Calculated properties

Formula; Symmetry; measured; Method; V/N [Å^3/atom]
Li2CrCl4; C2/m; Li2CrCl4 (C2/c): volume = 20.39 Å³/atom (diffraction); r2SCAN; 19.5